LC-ωPBE gives gamma-Si<sub>3</sub>N<sub>4</sub> (r2SCAN-optimized structure) a theoretical least direct gap of 10.19 eV. Experimentally, it has a band gap of 4.8 eV (cubic spinel, powder, soft X-ray absorption and emission spectroscopy).
r2SCAN-L predicts that wurtzite-stannite Cu<sub>2</sub>CdGeS<sub>4</sub> has a lattice constant a of 7.723 Å, a lattice constant b of 6.560 Å and a lattice constant c of 6.311 Å. As measured, it has a = 7.692, b = 6.555, c = 6.299 Å (diffraction, on the paper's own axes).
HSE06+D3 gives Ca2AlTaO6 in P21/c a theoretical least direct gap of 6.09 eV.
DFT (r2SCAN) gives β-UO<sub>3</sub> an energy of formation of -3.17 eV/atom. In experiments on it, the formation enthalpy is -1220 kJ/mol, or -3.161 eV/atom (β).
revPBE predicts that sulvanite (Cu<sub>3</sub>VS<sub>4</sub>) has a volume of 20.8 Å³/atom. As measured, it has a volume of 19.59 Å³/atom (diffraction).
LAK predicts that Co2FeGa in Fm-3m has a lattice constant a of 5.789 Å. As measured, it has a = 5.737 Å.
r2SCAN+D3 gives K<sub>3</sub>Nb<sub>2</sub>AsSe<sub>11</sub> in Cc, no. 9 a lattice constant a of 14.921 Å, a lattice constant b of 12.853 Å, a lattice constant c of 9.937 Å and a cell angle β of 100.74 degrees.
r2SCAN+rVV10, corrected for spin-orbit coupling predicts that wolframite-type MgWO<sub>4</sub> has an energy of formation of -2.69 eV/atom. Experimentally, it has a formation enthalpy of -345.2 kcal/mol (298 K).
HSE06, corrected for spin-orbit coupling predicts that SbSBr in Pnma, no. 62 has a theoretical band gap of 2.32 eV. Experiment gives it a band gap of 2.2 eV.
AM05 predicts that Cr2O3 in R-3c has a bulk modulus of 211 GPa. In the lab, it shows a bulk modulus of 231 GPa (eskolaite, isothermal, high-pressure XRD).
SCAN gives LiSrAlF<sub>6</sub> in P-31c, no. 163 an energy of formation of -3.89 eV/atom.
DFT (PBEsol) gives sellaite (MgF<sub>2</sub>) (remark: without LO-TO splitting) a top optical phonon of 500 cm-1. When MgF2 (P42/mnm) is measured, the highest zone-centre phonon is 511.2 cm⁻¹ (rutile, single crystal, 300 K, Raman spectroscopy).
hybrid DFT (HSE06) predicts that LiYF4 in I41/a has a theoretical least direct gap of 10.29 eV. Experiment gives it a band gap of 10.3 eV (scheelite, single crystal).
r2SCAN0 predicts that Pd<sub>2</sub>ZrGa in Fm-3m, no. 225 has a volume of 16.3 Å³/atom.
r2SCAN+D3 gives SbSeI in Pnma, no. 62 an energy of formation of -0.36 eV/atom. Experimentally, SbSeI (Pnma) has a formation enthalpy of -77.31 kJ/mol (powder, 298 K, electromotive force).
r2SCAN+U+rVV10 with independent particles and G0W0's gap, where absorption reaches 1 per μm predicts that orthorhombic CuGeO<sub>3</sub> (cell and atomic positions from r²SCAN+U+rVV10) (remark: by direct transitions alone, 0.40 eV above the indirect gap) has a theoretical optical gap of 3.91 eV. In the lab, it shows a band gap of 3.5 eV (orthorhombic chain germanate, optical absorption).
B3LYP gives NaSi3BO8 in P-1 an energy of formation of -2.86 eV/atom.
revPBE predicts that tellurobismuthite (Bi<sub>2</sub>Te<sub>3</sub>) (remark: it relaxed far from the starting structure) has a highest phonon at Γ with LO-TO splitting of 139 cm⁻¹.
optB86b-vdW gives Li<sub>2</sub>SO<sub>4</sub>·H<sub>2</sub>O in P2<sub>1</sub>, no. 4 an energy of formation of -1.71 eV/atom. Measurements on it find a formation enthalpy of -1730 kJ/mol for Li2SO4(H2O) (monoclinic, 298 K).
LAK gives A15 Cr<sub>3</sub>Ga a volume of 15.1 Å³/atom. When Cr3Ga (Pm-3n) is measured, the volume is 12.58 Å³/atom (diffraction).
DFT (PBE) predicts that YbAs in Fm-3m has an isotropic shear modulus of 29.1 GPa, an isotropic Young's modulus of 74.8 GPa, an isotropic Poisson's ratio of 0.286, an elastic constant C11 of 143 GPa, an elastic constant C12 of 15.8 GPa and an elastic constant C13 of 15.8 GPa. In the lab, it shows a C11 of 250.5 GPa (NaCl structure, single crystal, Brillouin scattering) and a C12 of 147.8 GPa (NaCl structure, single crystal, Brillouin scattering).
r2SCANh predicts that La<sub>10</sub>OSe<sub>14</sub> in I4<sub>1</sub>/acd, no. 142 has a theoretical least direct gap of 2.46 eV.
PBE0 predicts that rock-salt CaO in Fm-3m, no. 225 has an electronic permittivity of 3.32. In the lab, it shows an electronic permittivity of 3.4 (from n squared).
PBE+U gives GdMnO3 in Pnma a lattice constant a of 5.952 Å, a lattice constant b of 7.509 Å and a lattice constant c of 5.398 Å. Experiment gives it a = 5.866, b = 7.431, c = 5.318 Å (diffraction, on the paper's own axes).